Simulation summary

- YInN₂ (P4/nmm), biaxial ε_∥ = +0.75%, (001) plane: PBE theoretical lowest direct bandgap 0.841 eV
- Y₂OSe₂ (Pnma): revPBE theoretical lowest direct bandgap 1.704 eV
- YLuSi2O7 (C2/m), -1.5% biaxial strain in the (100) plane, other dimensions held: HSE06@PBE theoretical lowest direct bandgap 6.825 eV
- Ta₂O₅ (Cmmm): GLLB-SC theoretical lowest direct bandgap 5.014 eV [lab value: Ta2O5 (Amm2): band gap = 4.0 eV (powder, diffuse reflectance)]